Calculated properties

When Na2MnO4 in Cmcm is calculated with r2SCAN+U, the E_f is -1.60 eV atom⁻¹. When Na2MnO4 (phase not stated) is measured, the formation enthalpy is -1146 kJ/mol.
We ran DFT-r2SCAN on Mg2CoH6 in Fm-3m and found that its E_f is -0.24 eV atom⁻¹.
When As1 Fe1 Ni1 O5 in #62 is calculated with r2SCAN+U, the maximum magnetic moment on an individual atom is 3.89 μB, the saturation magnetization is 0.00 T and the ferromagnetic stabilization energy relative to the lowest competing magnetic order is -61 meV per magnetic atom.
We ran r2SCAN+U on Rb2CoO3 in C2/m and found that its maximum magnetic moment on an individual atom is 2.84 μB, its saturation magnetization is 0.00 T and its ferromagnetic stabilization energy relative to the lowest competing magnetic order is -86 meV per magnetic atom.
When Ca1 O5 Ru1 Si1 in #15 is calculated with DFT-r2SCAN, the E_f is -2.46 eV atom⁻¹.
We ran DFT-r2SCAN on Gd1 N4 Nb1 Ti1 in #24 and found that its volumetric mass density is 6.47 g cm⁻³, its signed distance to the hull of all other phases (positive above) is 84 meV atom⁻¹ and its energy of cohesion is 6.34 eV atom⁻¹.
We ran r2SCAN+rVV10 on ferric sulfide (Fe2S3) in #36 and found that its maximum magnetic moment on an individual atom is 3.31 μB, its saturation magnetization is 0.00 T and its ferromagnetic stabilization energy relative to the lowest competing magnetic order is -573 meV per magnetic atom.
When V3O5 in Cmc21 is calculated with r2SCAN+U, the E_f is -2.50 eV atom⁻¹. In experiments on V3O5 (P2/c), the formation enthalpy is -465 kcal/mol (298 K).
We ran DFT-HSE06 on tetragonal InTe in I4/mcm and found that its E_f is -0.38 eV atom⁻¹. As measured, InTe (I4/mcm) has a formation enthalpy of -17.2 kcal/mol (298 K).
We ran a learned potential, on a structure that the potential relaxed and DFT didn't on Mn1 Mo1 Ni2 O6 in #146 and found that its mean atomic volume of the structure optimised with a machine-learned potential and not with DFT is 10.41 Å3/atom, its energy of formation ΔEf from a machine-learned interatomic potential at the geometry optimized with that potential rather than DFT is -1.684 eV atom⁻¹ and its MLP-predicted formation energy with respect to competing phases for a structure relaxed by the MLP only, without DFT is 80 meV atom⁻¹.
We ran DFT-r2SCAN on MgF2 in Fd-3m and found that its total magnetic moment per atom is 0.00 μB per atom.
We ran DFT-r2SCAN on SrCdBiSb in Pnma and found that its total magnetic moment per atom is 0.00 μB per atom.
We ran r2SCAN+rVV10 on (C2H8N)2(Br2)Br2 in C2/m (remark: without LO-TO splitting) and found that its highest optical phonon frequency at Γ is 3155 cm^-1.
We ran DFT-r2SCAN on B1 Ir1 S3 in #148 and found that its calculated E_gap is 0.09 eV.
We ran DFT-PBE on monoclinic gadolinia and found that its volume is 14.7 Å3/atom. Experiment gives Gd2O3 (Ia-3) a volume of 15.70 Å³/atom (diffraction).
When Co2 Li3 O11 P3 in #1 is calculated with DFT-r2SCAN, the total magnetic moment per atom is 0.00 μB per atom.